Formula; Symmetry; lab value; Method; V(300 K) from r2SCAN with phonon contributions [Å3/atom]
rhombohedral Sc₂AgAsTe₂; R3̄m, rhombohedral; -; r2SCAN+rVV10, at 300 K with vibrations; 24.25
cubic RaTlO₃; Pm3̄m, cubic; -; r2SCAN, at 300 K with vibrations; 16.63
orthorhombic CoReY; Imma, orthorhombic; -; r2SCAN, at 300 K with vibrations; 17.42
tetragonal Ag₂NdGe₂; I4/mmm, tetragonal; -; r2SCAN, at 300 K with vibrations; 20.61
hexagonal Nb₃ScO₆; P6₃22, hexagonal; -; r2SCAN, at 300 K with vibrations; 11.99
GaAsO4; P21/c; GaAsO4 (P3121): volume 13.63 Å³/atom (293 K, diffraction); r2SCAN, at 300 K with vibrations; 9.60
monoclinic gallium oxide; -; volume 10.44 Å³/atom (273 K, diffraction); r2SCAN, at 300 K with vibrations; 10.60
monoclinic NbTaPr₂O₈; C2, monoclinic; -; r2SCAN, at 300 K with vibrations; 13.80
Be2GeO4; Pnnm; -; r2SCAN, at 300 K with vibrations; 8.07
CaGa2N2; R-3m; -; r2SCAN, at 300 K with vibrations; 13.37
orthorhombic cobalt dioxide; Pnnm, orthorhombic; CoO2 (Cm): volume 10.12 Å³/atom (diffraction); r2SCAN, at 300 K with vibrations; 8.55
cubic V₃Ta₃C; Fd3̄m, cubic; -; r2SCAN, at 300 K with vibrations; 14.32
tetragonal BiAl₂InSb₂; I4̄m2, tetragonal; -; r2SCAN+rVV10, at 300 K with vibrations; 31.95
tetragonal phosphorus oxynitride; I4₁/a, tetragonal; -; r2SCAN, at 300 K with vibrations; 16.10
trigonal Ga₄Mg₇Ba₂Rb₂F₂₄; P3̄m1, trigonal; -; r2SCAN+rVV10, at 300 K with vibrations; 14.39
FeB-type manganese monoboride; -; volume 8.59 Å³/atom (300 K, diffraction); r2SCAN, at 300 K with vibrations; 8.42
orthorhombic CaGe₂O₅; -; CaGe2O5 (P1): volume 11.28 Å³/atom (diffraction); r2SCAN, at 300 K with vibrations; 10.97
CuNb3O8; P21/c; volume 11.67 Å³/atom (diffraction); r2SCAN, at 300 K with vibrations; 11.69
tetragonal AlGa₄Co; I4/mcm, tetragonal; -; r2SCAN, at 300 K with vibrations; 15.59
rhombohedral AlMn₃V₄; R3m, rhombohedral; -; r2SCAN, at 300 K with vibrations; 13.42
rhombohedral Nb₃HfO₆; R3̄, rhombohedral; -; r2SCAN, at 300 K with vibrations; 14.05
orthorhombic SnZn₆Nd₂Ge₂; Amm2, orthorhombic; -; r2SCAN, at 300 K with vibrations; 19.80
fcc copper; -; volume 11.58 Å³/atom (diffraction); r2SCAN, at 300 K with vibrations; 11.61
orthorhombic GaGd₃O₆; Cmc2₁, orthorhombic; volume 13.89 Å³/atom (diffraction); r2SCAN, at 300 K with vibrations; 14.01
rhombohedral PdMgF₆; R3̄, rhombohedral; volume 12.06 Å³/atom (diffraction); r2SCAN, at 300 K with vibrations; 12.29
cubic Pd₃EuSe₄; Pm3̄n, cubic; -; r2SCAN, at 300 K with vibrations; 21.94
tetragonal CuNi₃Ge₆; I4/mmm, tetragonal; -; r2SCAN, at 300 K with vibrations; 14.93
BaCaLa2O2F6; R3m; -; r2SCAN, at 300 K with vibrations; 16.51
monoclinic Bi₅Tl₇; Cm, monoclinic; -; r2SCAN+rVV10, at 300 K with vibrations; 31.78
trigonal Ag₂Li₃F₄; P3m1, trigonal; -; r2SCAN, at 300 K with vibrations; 12.02
Sc7HfIr16Al8; Fm-3m; -; r2SCAN, at 300 K with vibrations; 15.11